First-principles data

At the PBE level, PtNi5 (Cmmm) (no spin) shows a V/N of 11.7 Å^3/atom.

According to r²SCAN, Zn2SnO4 (Pbam) (biaxial ε_∥ = +1%, (001) plane) has a V/N of 11.7 Å^3/atom.

According to SevenNet-l3i5 (machine-learned potential), CuZnS2 (P-4m2) (biaxial ε_∥ = +2%, (110) plane) has a V/N of 19.0 Å^3/atom.

At the PBEsol level, In5P2As3 (R3m) (biaxial ε_∥ = -1.5%, (11-20) plane) shows a V/N of 26.6 Å^3/atom.

At the MACE-MPA-0 (machine-learned potential) level, TaNbW2Mo2 (Amm2) (biaxial ε_∥ = +1.6%, (100) plane) shows a V/N of 16.9 Å^3/atom.

As measured, SrSnO3 (Pnma) has a volume of 13.13 Å³/atom (diffraction). At the rigid-ion Morse (force field) level, SrSnO3 (Imma) shows a V/N of 13.4 Å^3/atom.

At the MACE-MPA-0 (machine-learned potential) level, InGa2AlO6 (R3) (biaxial ε_∥ = -0.75%, (0001) plane) shows a V/N of 10.3 Å^3/atom.

According to r²SCAN, ZrNb3Al2C2 (P3m1) (at 6 gigapascals) has a V/N of 14.7 Å^3/atom.

At the PBEsol level, Pd6AlBi (P4/mmm) (-1% uniaxial strain along [001]) shows a V/N of 15.5 Å^3/atom.

At the optB88-vdW level, W2Se3Te (Imm2) (Imm2 order with 36% unlike pairs) shows a V/N of 23.0 Å^3/atom.

At the r²SCAN level, InGa2PSb2 (Imm2) shows a V/N of 27.7 Å^3/atom.

According to MACE-MPA-0+D3(BJ) (machine-learned potential), LiBiHf2O6 (C2/m) (-0.8% biaxial strain in the (001) plane) has a V/N of 15.2 Å^3/atom.